Computed values

r2SCAN run on AsCdGe2HgP3 (space group No. 1) finished: mean atomic volume = 23 A^3/atom
MACE-MPA-0 (machine-learned potential) run on alpha-B (space group R-3m), -1.6% uniaxial strain along [11-20] finished: mean atomic volume = 7 A^3/atom; vs lab value: unstrained B (R-3m): volume 7.32 Å³/atom (diffraction)
PET-OMAD-S (machine-learned potential) run on Pd12InSn2 intermetallic (space group No. 87) (remark: without LO-TO splitting) finished: ω_max(Γ) = 194 1/cm
HSE06+D3 run on Se2Si (space group No. 72), pressure: 6 GPa finished: calculated lowest direct bandgap = 2.610 eV, optical transition energy (median) = 6.931 eV
r2SCAN run on AgCd5 intermetallic (space group No. 140) finished: DOS near EF (about ±0.4 eV) = 0.300 states/eV per atom
PET-MAD-S 1.6 (machine-learned potential) run on Ti2Au4Cd3 (space group P-3m1) finished: mean atomic volume = 18 A^3/atom
PBEsol run on magnesium aluminum cadmium sulfide Mg2Al2CdS6 (space group No. 12) finished: ΔHf = -1.1 eV atom⁻¹
r2SCAN run on MgNi2Ga intermetallic (space group No. 225) finished: ρ = 7.017 g cm⁻³, average nearest-neighbor distance = 2.533 angstrom, a = 5.849 angstrom, average Ni-site bond length (8 nearest neighbors) = 2.533 angstrom
sX-LDA run on Cs2H2Te (space group No. 15) (remark: doubtful) finished: direction-averaged hole mass mh (harmonic mean) = 2.385 m0
r2SCAN run on Br2Cl2Cs2F2Ti (space group No. 69) (remark: doubtful) finished: direction-averaged hole mass mh (harmonic mean) = 1.418 m0
LDA run on Cs2MoBr5I (space group I4mm) finished: DOS near EF (about ±0.2 eV) = 0.697 states/eV per atom, DOS spin polarization near EF = 100 %, maximum local spin moment = 1.611 μB
PBEsol run on S (space group P3221) (remark: without LO-TO splitting) finished: ω_max(Γ) = 473 1/cm; vs lab value: S (Fddd): highest zone-centre phonon 476.8 cm⁻¹ (vibrational spectroscopy below 20 K)